Simulation summary

DFT (PBE) gives ZrV [#221] a near-Fermi-level density of states (DOS, window half-width ≈ 0.4 eV) of 1.379 states/eV per atom, a spin polarization around the Fermi energy of -11.67 % and a largest single-site spin moment (m_max) of 1.842 μB.

DFT (PBEsol) predicts that YCo₂Si₂ [#139] has a bulk modulus K of 159 GPa.

PET-OMAD-S (machine-learned potential) predicts that D022 TaAl3 [I4/mmm] has a Θ_D (elastic) of 457.7 K.

DFT (PBEsol) predicts that α-anhydrous beryllium sulfate (ε_biax = -1.2% in the (001) plane) has a strain component in the direction normal to (001) of 0.668 %.

DFT (PBEsol) gives L12 LaPd3 [Pm-3m] (-1.2% biaxial strain in the (001) plane) a min. optical phonon freq. at Γ (imag. as negative) of 99.99 cm⁻¹, a phonon resistivity ρ_ph perpendicular to c at T = 300 K of 7.141 micro-ohm cm, a phonon-limited resistivity along the c axis at 300 K of 7.142 micro-ohm cm, an electron-phonon coupling constant λ of 0.116 and a mean free path l_e of conduction electrons at 300 K of 27.23 nm.

DFT (PBEsol) gives L10 PtZn [P4/mmm] a volume of 14 Å³ per atom. As measured, it has a volume of 14.40 Å³/atom (diffraction).

DFT (PBEsol) gives NbTiCN [#156] (using the NbMoCN cell parameters) an avg. NN distance r_NN of 2.174 Å and an average Ti-site bond length (6 nearest neighbors) of 2.157 Å.

DFT (PBEsol) gives rubidium azide [#123] (ε_biax = +1.5% in the (100) plane) a volume of 20 Å³ per atom.

PET-OMAD-S (machine-learned potential) gives ordered Sn₀.₃₇₅Si₀.₆₂₅ [#215] a ΔH_f of 0.1 eV atom⁻¹.

vdW-DF2 gives WMoNSi [#25] a volume of 14 Å³ per atom.

DFT (PBEsol) predicts that WTi₃ [#123] has a volume of 16 Å³ per atom.

DFT (PBEsol) gives CoCuAl₃ [#156] a volume of 14 Å³ per atom.

DFT (PBEsol) gives fluorite-type SrCl2 [Fm-3m] a bulk modulus K of 39 GPa. As measured, it has a bulk modulus of 37.04 GPa (fluorite, single crystal, 300 K, isothermal, resonance).

DFT (PBEsol) gives bcc elemental chromium an elastic stiffness constant C44 of 102.6 GPa, a ν (Hill average) of 0.301, a speed of sound (longitudinal, polycrystalline) of 7.689 km/s, a transverse wave speed c_T in a polycrystalline solid of 4.101 km/s and a Θ_D (elastic) of 611.2 K. Measurements on Cr (Im-3m) find a C44 of 100.8 GPa (single crystal, 300 K), a Poisson's ratio of 0.21 (293 K), a longitudinal speed of sound of 6.608 km/s (polycrystal, 293 K), a transverse speed of sound of 3980 m/s (A2 (bcc), 323 K) and a Debye temperature of 630 K (low-temperature value).

DFT (PBEsol) predicts that WMoN [#160] (using the TaMoN cell parameters) has a min. optical phonon freq. at Γ (imag. as negative) of 103.1 cm⁻¹, a phonon resistivity ρ_ph perpendicular to c at T = 300 K of 36.62 micro-ohm cm, a phonon-limited resistivity along the c axis at 300 K of 56.33 micro-ohm cm, an electron-phonon coupling constant λ of 0.777 and a mean free path l_e of conduction electrons at 300 K of 2.846 nm.

PBE0 gives zinc blende boron monophosphide [#216] (ε_biax = +1.5% in the (001) plane) a theoretical smallest valence-to-conduction band gap at the same k-point of 4.838 eV. Experiment gives BP (F-43m) a smallest direct gap of 4.25 eV (film, photo- and electroreflectance).

DFT (PBEsol) gives sodium azide [#166] (under 3 GPa) a min. optical phonon freq. at Γ (imag. as negative) of 137.7 cm⁻¹.

DFT (PBE) predicts that NaTl-type lithium aluminide has a near-Fermi-level density of states (DOS, window half-width ≈ 0.2 eV) of 0.175 states/eV per atom and a Fermi velocity averaged over the Fermi surface of 5.507 10⁵ m/s.

GFN1-xTB (tight binding) predicts that AlB₃N₄ [#215] (+2.25% [110]/[001] shear strain) has a theoretical bandgap energy of 5.2 eV.

mBJ gives B₂AsSb [#160] (uniaxial [0001] strain of +1.5%) an orientationally averaged effective hole mass (harmonic average) of 0.248 mₑ.

DFT (PBEsol) gives breithauptite (nickel monoantimonide) [#194] (under 5 GPa) (remark: without LO-TO splitting) a highest Γ-point phonon frequency of 289 cm⁻¹.

DFT (LDA) gives GaB₂N₂P [#119] (remark: doubtful) a mean electronic dielectric constant ε_∞ of 7.482 and an orientationally averaged refractive index in the long-wavelength limit of 2.735.

DFT (PBEsol) gives elemental lithium [#229] (ε_biax = +0.8% in the (001) plane) a volume of 20 Å³ per atom. When unstrained Li (Im-3m) is measured, the volume is 21.61 Å³/atom (293 K, diffraction).

DFT (r2SCAN) predicts that InAl₃Sb₂As₂ [#115] has a conduction-band effective mass of 0.12 mₑ.

DFT (LDA) predicts that YGaN₂ [#115] has a ΔH_f of -1.1 eV atom⁻¹.

DFT (r2SCAN) predicts that rock salt lithium chloride has a conduction-band effective mass of 0.47 mₑ.

DFT (r2SCAN) gives Co₄HfZrSi₄ [#65] a theoretical bandgap energy of 0.0 eV.

WC gives CsO₃Cl [#160] a volume of 19 Å³ per atom. Experiment gives it a volume of 19.67 Å³/atom (298 K, diffraction).

SCAN predicts that CoCu2Al [P4/mmm] has a Fermi velocity averaged over the Fermi surface of 3.511 10⁵ m/s.

DFT (PBE) predicts that BaCu₂Se₂ [#139] (ε_biax = -1.5% in the (001) plane) has a theoretical smallest valence-to-conduction band gap at the same k-point of 0.447 eV. In the lab, unstrained BaCu2Se2 (Pnma) shows a band gap of 1.8 eV (powder, 295 K, diffuse reflectance).

revTPSS predicts that hcp rhenium has a volume of 15 Å³ per atom. In the lab, Re (P63/mmc) shows a volume of 14.71 Å³/atom (diffraction).

hybrid DFT (HSE06) gives rock salt lead monotelluride a theoretical bandgap energy of 1.1 eV. Experiment gives it a band gap of 0.32 eV (298 K).